Simulation summary

PBE predicts that the (110) surface of beta-Sn (I41/amd) (6.3 Å film) (remark: doubtful) has an electronic density of states near the Fermi level (within about 0.2 eV) of 1.022 states/eV per atom.
rev-vdW-DF2 gives GeSb$_{2}$S$_{2}$Te$_{2}$ (R3m, No. 160) (remark: doubtful: it includes the strain energy of another functional's geometry) a formation enthalpy of -0.17 eV atom⁻¹.
PBE+D3 gives a (0001) film of Ge3N4 (about 8 Å thick, with As for the outermost N) a VBM depth below vacuum of 5.32 eV.
PBE+D3(BJ) predicts that TaWSe$_{4}$ (C2/m, No. 12) has a cell volume per atom of 20.5 A^3/atom.
PBE predicts that a (100)-oriented surface of hafnium titanate (HfTiO$_{4}$) (P-42$_{1}$m, No. 113) (film 7.1 angstroms in thickness) has a VBM depth below vacuum of 7.59 eV.
PBE predicts that a (10-10)-oriented surface of lithium hexafluorohafnate (Li$_{2}$HfF$_{6}$) (P-31m, No. 162) (film 17.2 angstroms in thickness) (remark: doubtful: it includes the strain energy of another functional's geometry) has an E$_{surf}$ of 0.30 J/m2.
PET-OMat-S (machine-learned potential) predicts that the (100) surface of chalcostibite CuSbS2 (Pnma) (9.0 Å film) has an E$_{surf}$ of 0.37 J/m2.
PET-OMat-S (machine-learned potential) gives LiTa$_{2}$S$_{4}$ (P-3m1, No. 164) (remark: doubtful: it includes the strain energy of another functional's geometry) a formation enthalpy of -1.19 eV atom⁻¹.
rSCAN gives a (100)-oriented surface of Hf$_{4}$AgIn (C2/m, No. 12) (film 5.8 angstroms in thickness) a vacuum work function of 3.93 eV.
Experiment gives the (110) surface of ZnSe (F-43m) an electron affinity of 4.12 eV ((110) face, photoemission ionisation energy minus band gap). PBE gives a (110)-oriented surface of cubic zinc selenide (film 10.1 angstroms in thickness) an electron affinity χ of 3.98 eV.
rSCAN gives a (111)-oriented surface of fcc aluminum (film 13.8 angstroms in thickness) an electronic density of states near the Fermi level (within about 0.2 eV) of 0.418 states/eV per atom.
LDA gives a two-dimensional crystal of WMoS$_{2}$Se$_{2}$ (Cm, No. 8) (1-layer-thick film) a formation enthalpy of -0.83 eV atom⁻¹.
PBEsol gives Cr substituting for Fe in LiFeP (P4/nmm, No. 129) (Cr doping level: 25%) a lattice parameter a of 3.632 Å, a unit cell dimension c of 6.019 Å, an average nearest-neighbor distance at the 4-coordinate dopant site of 2.257 Å and a per-atom volume change ΔV/V$_{0}$ of 1.039 %.
As measured, CaZrO3 (Pnma) has a Young's modulus of 180 GPa (ceramic). rigid-ion Morse (force field) predicts that calcium zirconate (CaZrO$_{3}$) (Imma, No. 74) has a shear modulus (VRH average) of 94.51 GPa, a Young's modulus E in the Hill approximation of 242.7 GPa, a highest Γ-point phonon frequency of the simulation cell of 924.1 cm⁻¹, a VRH Poisson's ratio of 0.284, an aggregate compressional wave velocity V$_{P}$ of 8.330 km/s and a transverse sound velocity v$_{t}$ of the polycrystalline aggregate of 4.576 km/s.
PBEsol predicts that K$_{2}$Hg$_{7}$ (P-3m1, No. 164) has a formation enthalpy of -0.23 eV atom⁻¹.
Experiment gives Sb (R-3m) a work function of 4.55 eV (polycrystal, preferred literature value). PBE+SOC predicts that a (0001)-oriented surface of gray antimony (Sb) (film 7.4 angstroms in thickness) has a vacuum work function of 4.26 eV.
r2SCAN predicts that the (0001) surface of Pt2Sn3 (P63/mmc) (13.0 Å film) has a vacuum work function of 3.96 eV.
PET-OMAD-S (machine-learned potential) predicts that HfZrSi$_{2}$SeS (Imm2, No. 44) has a shear modulus (VRH average) of 77.99 GPa, a Young's modulus E in the Hill approximation of 193.1 GPa, a highest Γ-point phonon frequency of the simulation cell of 381.4 cm⁻¹, a ΔH$_{mix}$ relative to Zr$_{2}$Si$_{2}$SeS (P4mm) and Hf$_{2}$Si$_{2}$SeS (P4mm) of 0.416 meV atom⁻¹, a VRH Poisson's ratio of 0.238 and an aggregate compressional wave velocity V$_{P}$ of 5.662 km/s.
PBEsol gives a (110)-oriented surface of CsCl-type HfCo (film 4.4 angstroms in thickness) (remark: doubtful) an electronic density of states near the Fermi level (within about 0.2 eV) of 0.755 states/eV per atom and a highest spin magnetic moment among all atomic sites of 0.000 μ_B.
PBE+D3 gives a two-dimensional crystal of BiSbSeTe$_{2}$ (P2$_{1}$/m, No. 11) (1-layer-thick film) a VBM depth below vacuum of 5.14 eV.
r2SCAN+D3(BJ) predicts that a (0001)-oriented surface of LiHg$_{3}$ (P6$_{3}$/mmc, No. 194) (film 9.6 angstroms in thickness) has a vacuum work function of 3.87 eV.
rev-vdW-DF2 predicts that W2SSe3 (C2/m) has a calculated smallest valence-to-conduction band gap at the same k-point of 1.301 eV.
PBE gives Sb substituting for Mg in SrMg$_{2}$N$_{2}$ (P-3m1, No. 164) (Sb doping level: 12.5%) (remark: doubtful) a total spin magnetic moment of the cell of 0.111 μ_B and a highest spin magnetic moment among all atomic sites of 0.017 μ_B.
LDA predicts that K$_{4}$Na$_{4}$Si$_{3}$GeAs$_{8}$ (C2, No. 5) (remark: doubtful) has a CBM effective mass of 0.16 m₀.